Computed values

With HSE06, we obtain for tetragonal LuSbTe (No. 139) a theoretical band-gap energy of 0.00 eV. Experiment gives Al2O3 (corundum, R-3c) a highest zone-centre phonon of 751 cm⁻¹ (ceramic, Raman backscattering). With PBEsol, we obtain for θ-Al2O3 (C2/m) (remark: without LO-TO splitting) a highest-frequency Γ mode without LO–TO splitting of 816 cm⁻¹. With PBEsol, we obtain for monoclinic K₂YScTe₄ (No. 10) a bulk elastic modulus of 31 GPa. In experiments on CdTe (F-43m), the band gap is 1.4 eV (p-type electrode). With HSE06, we obtain for zinc-blende cadmium telluride (No. 216) a theoretical band-gap energy of 1.53 eV. Calculations on AlB2-type niobium diboride (applied [112̄0]–[0001] shear of +3.6%) with r²SCAN+D3(BJ)+SOC yield a D(E) averaged from about 0.2 eV below to about 0.2 eV above EF of 0.320 states/eV per atom, a mean Fermi velocity ⟨vF⟩ of 8.616 10⁵ m/s, a strain energy per atom of 9.023 meV/atom and a shear stress σs of 8.665 GPa. With r²SCANh+SOC, we obtain for rhombohedral FrBiF₆ (No. 148) a theoretical Eg (direct) of 4.653 eV. With HSE03, we obtain for cubic ScCo₂Pb (No. 225) (remark: doubtful) a longitudinal wave velocity of the polycrystalline aggregate of 4.066 km/s, a polycrystalline transverse sound velocity of 2.306 km/s and a ΘD (elastic) of 295.8 K. With r²SCAN+D3(BJ)-ATM, we obtain for trigonal Ba₃SrTa₂O₉ (No. 164) a lowest q = 0 optical phonon frequency ν_opt (minus sign if imaginary) of -92.61 cm⁻¹, a direction-averaged optical dielectric constant of 4.115, a static refractive index n(0) averaged over directions of 2.029 and a linear birefringence (e-ray index minus o-ray index) of -0.051. With MS0, we obtain for δ-TaNO (-4.5% biaxial (001) strain at constant perpendicular cell length) a strain energy per atom of 113.9 meV/atom and a mean in-plane stress (negative in compression) of -32.74 GPa. Calculations on hexagonal FrCdCl₃ (No. 194) with PET-MAD-S 1.6 (machine-learned potential) (remark: without LO-TO splitting) yield a highest-frequency Γ mode without LO–TO splitting of 250 cm⁻¹. In the lab, PbV2O6 (Pnma) shows a band gap of 2.6 eV. Calculations on trigonal lead metavanadate (No. 162) with PBEsol yield a theoretical band-gap energy of 0.16 eV. With PET-OMat-S (machine-learned potential), we obtain for trigonal HfZrN (No. 156) (remark: without LO-TO splitting) a highest-frequency Γ mode without LO–TO splitting of 478 cm⁻¹. Calculations on tetragonal CuHf₂Sb₃ (No. 115) with HSE06 yield a lowest q = 0 optical phonon frequency ν_opt (minus sign if imaginary) of 61.40 cm⁻¹. Calculations on trigonal InSiO₃ (No. 162) with r2SCAN yield a V/N of 13.5 A^3/atom. Calculations on β-cristobalite silica (No. 122) (applied [110]–[001] shear of +4.5%) with PET-OMat-S+D3(BJ) (machine-learned potential) yield a strain energy per atom of 2.957 meV/atom and a shear stress σs of 1.279 GPa. Calculations on tetragonal TaVPt₂Al₂ (No. 115) with BEEF-vdW yield a V/N of 18.0 A^3/atom. With PBEsol, we obtain for rhombohedral InGa₂AlO₆ (No. 148) ((0001)-plane biaxial strain: +0.75%) a theoretical Eg (direct) of 2.647 eV. When Al0.5In0.5N (alloy, wurtzite, P63mc) is measured, the optical gap is 2.56 eV (film, sputtered on sapphire, degenerate n-type 10^20-10^21 cm-3, Burstein-Moss shifted). Calculations on orthorhombic InAlN₂ (No. 26) ((010)-plane biaxial strain: -1.6%) with PBEsol yield a theoretical Eg (direct) of 1.398 eV. Calculations on K2MgCdP2 (P-4m2) with GW (G0W0@r²SCAN) yield a theoretical Eg (direct) of 1.950 eV. Calculations on MgZn5S4Se2 (P3m1) (+2% biaxial strain in the (0001) plane, other dimensions held) with PBEsol+D3(BJ) yield a strain energy per atom of 9.037 meV/atom and a mean in-plane stress (negative in compression) of 3.387 GPa. With PBEsol, we obtain for cubic Ba₂LuVO₆ (No. 225) a V/N of 13.5 A^3/atom. Calculations on CdSc2O4 (P-42m) with TASK yield an effective mass of electrons of 0.56 m0. Calculations on orthorhombic LaRhPdAu (No. 47) with PET-OMAD-S (machine-learned potential) (remark: without LO-TO splitting) yield a highest-frequency Γ mode without LO–TO splitting of 145 cm⁻¹. Calculations on tetragonal TaRhAu₂ (No. 123) with PBEsol yield a V/N of 16.1 A^3/atom.